1. PbSi4C5 in P3m1: PBEsol (remark: doubtful: the gap is so narrow that the bands may be crossed or inverted) calculated min. direct gap 1.009 eV
2. LaLuF6 in P2/m: PBE0 calculated min. direct gap 9.813 eV
3. ordered ZnS0.75Se0.25 in P3m1: RPBE calculated min. direct gap 1.505 eV
4. CsCl-type cesium auride in Pm-3m: HSE06@PBE calculated min. direct gap 1.792 eV
5. Al2InGaO6 in P-6m2, at the lattice parameters of Sc2InGaO6: PBEsol calculated min. direct gap 1.554 eV
6. In3GaP3As in Amm2: PBE calculated min. direct gap 0.186 eV
7. KRbAl2Ge2O8 in P3, (0001) in-plane biaxial strain of +1%: PBE calculated min. direct gap 3.654 eV
8. PbCaZr2O6 in P4/mmm: rev-vdW-DF2 calculated min. direct gap 2.836 eV
9. w-BN in P63mc: HSE06 calculated min. direct gap 9.998 eV [measured: BN (hexagonal layered, P63/mmc): smallest direct gap 6.36 eV (film, 300 K, photocurrent excitation spectroscopy)]
10. CaCdBr4 in P2/m, +1.5% [001] uniaxial strain: HSE06@PBE calculated min. direct gap 4.101 eV
11. ScB3O6 in C2: GW (G0W0@PBE) calculated min. direct gap 7.891 eV
12. ferroelectric lithium tantalate, (0001) in-plane biaxial strain of -4.5%: GLLB-SC calculated min. direct gap 6.439 eV [measured: unstrained LiTaO3 (R3c): smallest direct gap 4.9 eV (298 K)]
13. PbSi4C7 in P-6, at 1 GPa: LDA calculated min. direct gap 0.207 eV
14. Na2TaNbO6 in Pmm2: HSE06@PBE calculated min. direct gap 4.032 eV
15. MgCdZn4O6 in P2/m, (001) in-plane biaxial strain of -0.8%: PBEsol calculated min. direct gap 1.008 eV
16. silicon dicarbide in P-3m1, (0001) in-plane biaxial strain of -1%: PBEsol0 calculated min. direct gap 3.526 eV